First-principles data

According to r²SCAN+rVV10, triclinic SiBr2Cl4 in P1, triclinic has a volume of 30.2 Å³ per atom.
At the r2SCAN level, Th4Re3Tc3Al2 in P-6m2 shows a volume of 19.6 Å³ per atom.
According to r2SCAN, Mg2SeS in P-4m2 has a volume of 24.4 Å³ per atom.
At the r2SCAN level, RbK7ZnSn in Pbcm shows a volume of 62.3 Å³ per atom.
At the r²SCAN+rVV10 level, monoclinic TiOF in P2_1/c, monoclinic shows a volume of 11.4 Å³ per atom.
According to r2SCAN, tetragonal ThCoBeGa2 in I4mm, tetragonal has a volume of 16.7 Å³ per atom.
At the r2SCAN level, hexagonal Hf6OsSb2 in P-62m, hexagonal shows a volume of 21.1 Å³ per atom.
When Zr3Sn (Pm-3n) is measured, the volume is 22.31 Å³/atom (diffraction). According to r2SCAN, orthorhombic Zr3Sn in Cmcm, orthorhombic has a volume of 22.3 Å³ per atom.
At the r²SCAN+rVV10 level, tetragonal MgIn2Cl4 in I4/mmm, tetragonal shows a volume of 27.0 Å³ per atom.
According to r²SCAN+rVV10, rhombohedral SrSn3S4 in R3m, rhombohedral has a volume of 26.5 Å³ per atom.
According to r2SCAN, cubic BaPdH3 in Pm-3m, cubic has a volume of 12.5 Å³ per atom.
In experiments on GaSe (P63/mmc), the volume is 24.24 Å³/atom (diffraction). According to optB88-vdW, gamma′-GaSe has a volume of 25.6 Å³ per atom.